DFT results

Calculations on a (110)-oriented slab of indium(III) antimonide (around 9 angstroms thick, outermost antimony swapped out for arsenic) with HSE06@PBE yield an ionisation energy of 4.99 eV.
Calculations on the (110) facet of ordered In0.5Ga0.5N [No. 122] (5.1 Å thick film) with RPBE yield an ionisation energy of 4.87 eV.
With PBE, we obtain for a (10-10)-oriented slab of zinc(II) oxide (around 11 angstroms thick, outermost zinc swapped out for cadmium) an ionisation energy of 5.00 eV.
With PBE, we obtain for the (100) facet of tetragonal STO (10.9 Å thick film) an ionisation energy of 6.39 eV. Experiment gives SrTiO3 (cubic perovskite, Pm-3m) an ionisation energy of 7.5 eV ((001) face, photoelectron spectroscopy).
With PBE0@PBE, we obtain for the (010) surface of Al2Se3 [Cc] (10.0 Å film) an ionisation energy of 6.94 eV.
Calculations on a 2D slab of ordered Sb2Se1.5Te1.5 [No. 6] (3-layer) with PBEsol+D3 (remark: doubtful) yield an ionisation energy of 5.06 eV.
Calculations on a 2D slab of tellurobismuthite (bismuth(III) telluride) (1-layer-thick film) with HSE06@PBE yield an ionisation energy of 5.65 eV. Experimentally, Bi2Te3 (R-3m) has an ionisation energy of 5.3 eV (photoemission threshold).
Calculations on the (001) surface of TiO2-II [Pbcn] (9.8 Å film) with LDA yield an ionisation energy of 7.25 eV. Experiment gives TiO2 (P42/mnm) an ionisation energy of 7.36 eV (single crystal, (001) face, photoelectron spectroscopy).
With r2SCAN, we obtain for a (010)-oriented slab of Cl1 K1 O3 (around 8 angstroms thick, outermost oxygen swapped out for sulfur) an ionisation energy of 6.42 eV.
With r2SCAN+D3(BJ), we obtain for a 2D slab of Ga1 Nb1 S2 Se2 [No. 6] (2-layer) (remark: doubtful) an ionisation energy of 5.46 eV.
With PBEsol, we obtain for the (11-20) surface of Si2CGe [P3m1] (7.0 Å film) an ionisation energy of 4.92 eV.
With LDA, we obtain for the (100) facet of ordered Ga0.5Al0.5As [No. 31] (4.1 Å thick film) an ionisation energy of 5.73 eV.
Calculations on the (11-20) surface of InGaPSb [R3m] (6.4 Å film) with PBE+D3 yield an ionisation energy of 4.92 eV.
With r2SCAN, we obtain for the (11-20) facet of hexagonal-diamond germanium [No. 194] (10.0 Å slab, dangling bonds saturated with H) an ionisation energy of 4.57 eV.
Calculations on a 2D slab of ordered In0.5Ga0.5Se0.5Te0.5 [No. 160] (2-layer) with HSE06@PBE (remark: doubtful) yield an ionisation energy of 5.93 eV.
Calculations on a 2D slab of lead(II) bromide [No. 64] (4-layer) with HSE06@PBE yield an ionisation energy of 7.41 eV.
With HSE06, we obtain for the (11-20) facet of Al1 Sb2 Sc1 [No. 160] (6.7 Å thick film) (remark: doubtful: the cell's symmetry or starting geometry may have kept it from a lower structure) an ionisation energy of 5.09 eV.
Calculations on the (001) facet of cadmium(II) chloride [No. 58] (5.8 Å thick film) with HSE06 yield an ionisation energy of 8.18 eV.
Calculations on the (11-20) facet of O1 S1 Sr2 [No. 166] (4.0 Å thick film) with PBEsol yield an ionisation energy of 4.31 eV.
With RPBE+D3, we obtain for the (100) facet of lithium tetraselenophosphate [No. 121] (8.9 Å thick film) an ionisation energy of 5.35 eV.
With PBEsol, we obtain for the (110) facet of ordered Si0.5Sn0.5 [No. 216] (12.7 Å slab, dangling bonds saturated with H) an ionisation energy of 4.45 eV.
Calculations on the (11-20) facet of Hg1 Mg1 S3 Zn1 [No. 156] (7.9 Å thick film) with PBE yield an ionisation energy of 5.95 eV.
With PBE, we obtain for a (100)-oriented slab of zirconium dioxide (around 9 angstroms thick, outermost zirconium swapped out for titanium) an ionisation energy of 6.01 eV.
With HSE06@PBE, we obtain for the (110) surface of chalcopyrite MgSiN2 [I-42d] (9.8 Å film) an ionisation energy of 6.24 eV.